First-principles data

With PBE, we obtain for Re3Fe3Pt2 (Amm2, No. 38) ([001] axis strained uniaxially by -3%) a net magnetic moment μ of 0.46 μ_B/atom.
Calculations on TeSiO4 (Cmmm, No. 65) with PBEsol yield a G_Hill of 88.41 GPa and a Young's modulus (Voigt–Reuss–Hill average) of 232.1 GPa.
Calculations on RbCr2Mn2O8 (C2/m, No. 12) with r2SCAN yield a maximum atom-resolved spin moment of 3.060 μ_B.
With SevenNet-l3i5 (machine-learned potential), we obtain for LiAlTi2O6 (Pmm2, No. 25) (remark: without LO-TO splitting) a top zone-centre optical mode of 939 1/cm.
Calculations on WReO6 (P4/mmm, No. 123) (P4/mmm symmetry prior to optimization) with PBE yield a density of states within about 0.4 eV of the Fermi energy of 0.167 states/eV per atom.
With HSE06@PBE, we obtain for PbBr4 (P-43m) a calculated band gap of 1.48 eV.
With HSE06, we obtain for Cs2LiLuCl6 (R-3m) a calculated band gap of 6.82 eV.
Calculations on In5AsSb4 (R3m, No. 160) with PBEsol yield an average volume per atom of 33.3 Å³ per atom.
Calculations on Ti4O5 (I4/m, No. 87) (P = 6 GPa) with revPBE yield a density of states within about 0.2 eV of the Fermi energy of 0.430 states/eV per atom.
With PET-MAD-S 1.6 (machine-learned potential), we obtain for C3Si3N8 (Pm, No. 6) a formation enthalpy of -0.21 eV/atom.
Calculations on Al4Sb3As (Amm2, No. 38) with PBE+D2 yield a hole effective mass (harmonic mean over directions) of 0.159 m0.
Calculations on CoInNi (P3m1) with PBEsol yield a density of states within about 0.4 eV of the Fermi energy of 1.219 states/eV per atom and a maximum atom-resolved spin moment of 1.528 μ_B.
With rev-vdW-DF2, we obtain for rock salt scandium nitride (Fm-3m, No. 225) (lattice parameters set to HfN values) a VRH Poisson's ratio of 0.183, a polycrystalline longitudinal elastic wave velocity vl of 9.773 km s⁻¹, an aggregate shear-wave velocity VS of 6.088 km s⁻¹ and a Debye temperature from elastic wave velocities of 884.6 K. As measured, unstrained ScN (Fm-3m) has a Debye temperature of 721 K.
Calculations on TiZr3O8 (C222, No. 21) with PBE yield a crystal density of 4.496 g cm⁻³, a mean NN distance of 2.025 Å, a unit-cell parameter a of 5.610 Å, a b of 10.54 Å, a cell length c of 5.618 Å and a Ti-site bond length averaged over the 6 nearest neighbours of 1.997 Å.
Calculations on YAu2Tl (Fm-3m, No. 225) with PET-OMat-S (machine-learned potential) (remark: without LO-TO splitting) yield a top zone-centre optical mode of 92 1/cm.
With r2SCAN, we obtain for cobalt fluoride (P42/mnm, No. 136) (biaxially strained by -2.4% in the (001) plane) a maximum atom-resolved spin moment of 2.739 μ_B, a strain energy Es of 7.503 meV/atom and an average in-plane stress (σxx + σyy)/2 (tensile > 0) of -4.031 GPa. As measured, unstrained CoF2 (rutile, P42/mnm) has an ordered moment of 2.57 μB (powder, for Co, neutron diffraction).
Calculations on an atomically thin sheet of WMoS4 (in-plane εxx = εyy = -1.5%) with PBEsol yield a hole effective mass (harmonic mean over directions) of 0.521 m0, a strain energy Es of 7.872 meV/atom and an avg. in-plane σ2D (tension > 0) of -2.856 N/m.
Calculations on BaSrSb4O12 (P2/m, No. 10) ([100] axis strained uniaxially by +1.5%) with PBEsol (remark: doubtful) yield a hole effective mass (harmonic mean over directions) of 5.046 m0.
Calculations on Zr6TiN7 (R-3m, No. 166) ((0001)-plane biaxial strain: +1.5%, cell clamped out of plane) with LDA yield a mean NN distance of 2.258 Å, a smallest first-neighbour distance of nitrogen of 2.192 Å and a maximum distance from N to its first-shell neighbors of 2.285 Å.
Calculations on tetragonal perovskite BTO with PBEsol yield an average volume per atom of 12.8 Å³ per atom. Experimentally, it has a volume of 12.85 Å³/atom (diffraction).
With PBEsol, we obtain for YScGa4N6 (Cm, No. 8) (biaxially strained by -1.6% in the (100) plane) an electron effective mass of 0.66 m0.
With GW (G0W0@PBE), we obtain for Zn3CdF8 (Pm-3m, No. 221) a calculated band gap of 5.53 eV.
With PET-OMat-S (machine-learned potential), we obtain for MgAl2CGe (P3m1, No. 156) (uniaxial strain ∥ [0001]: +2.4%, transverse dimensions constant) a strain energy Es of 2.765 meV/atom and a uniaxial normal stress (compression negative) of 2.362 GPa.
With PBE, we obtain for TiIrO3 (R3c) an average volume per atom of 11.0 Å³ per atom.